With HISS, we obtain for NaLi3B2F10 in C2/m (+1% biaxial strain in the (001) plane, other dimensions held) (remark: without LO-TO splitting) an ω_max(Γ) of 1131 cm⁻¹.

With PBEsol, we obtain for Na2TlPSe4 in I-42m (remark: without LO-TO splitting) an ω_max(Γ) of 411 cm⁻¹.

With PET-MAD-S 1.6 (machine-learned potential), we obtain for Sn7Se5Te2 in R-3m (remark: without LO-TO splitting) an ω_max(Γ) of 154 cm⁻¹.

With r2SCAN, we obtain for TaV2C2 in R-3m (on the lattice of HfV2C2) (remark: without LO-TO splitting) an ω_max(Γ) of 602 cm⁻¹.

With MACE-MPA-0 (machine-learned potential), we obtain for Ta3W2Mo in Cmm2 (remark: without LO-TO splitting) an ω_max(Γ) of 201 cm⁻¹.

Calculations on 3R-LaCuO2 (+2% uniaxial strain along [11-20]) with LDA (remark: without LO-TO splitting) yield an ω_max(Γ) of 674 cm⁻¹. In the lab, unstrained LaCuO2 (3-layer polytype, R-3m) shows a highest zone-centre phonon of 652 cm⁻¹ (powder, Raman).

With PBEsol, we obtain for Ge3Si7 in Imm2 (+0.5% uniaxial strain along [010]) (remark: without LO-TO splitting) an ω_max(Γ) of 492 cm⁻¹. Experimentally, Ge3Si7 (alloy, Fd-3m) has a highest zone-centre phonon of 499 cm⁻¹ (film, Raman).

Calculations on CaF2 in Pnnm with PBEsol (remark: without LO-TO splitting) yield an ω_max(Γ) of 427 cm⁻¹. In experiments on CaF2 (fluorite, Fm-3m), the highest zone-centre phonon is 323 cm⁻¹ (single crystal, 300 K, Raman spectroscopy).

Calculations on ScInGaN3 in P3m1 (at 6 GPa) with PBEsol (remark: without LO-TO splitting) yield an ω_max(Γ) of 639 cm⁻¹.

Calculations on Rb2HfCl4Br2 in I4/m with PET-OMat-S+D3(BJ) (machine-learned potential) (remark: without LO-TO splitting) yield an ω_max(Γ) of 309 cm⁻¹.

With PBEsol, we obtain for GaIn4P2As3 in Imm2 (remark: without LO-TO splitting) an ω_max(Γ) of 321 cm⁻¹.

Calculations on InAl2P2Sb in Cm (+2.4% uniaxial strain along [100]) with PBEsol (remark: without LO-TO splitting) yield an ω_max(Γ) of 417 cm⁻¹.

With LDA, we obtain for SnGe5 in P3m1 (at 1.5 GPa) (remark: without LO-TO splitting) an ω_max(Γ) of 288 cm⁻¹.

Calculations on Mg2PdAg in P4/mmm with PBEsol (remark: without LO-TO splitting) yield an ω_max(Γ) of 289 cm⁻¹.

With r2SCAN, we obtain for Cr2MoFe in Fm-3m (remark: not the ground state; doubtful; without LO-TO splitting) an ω_max(Γ) of 256 cm⁻¹.

With PBEsol, we obtain for BaAg2Se2 in P-3m1 (remark: without LO-TO splitting) an ω_max(Γ) of 163 cm⁻¹.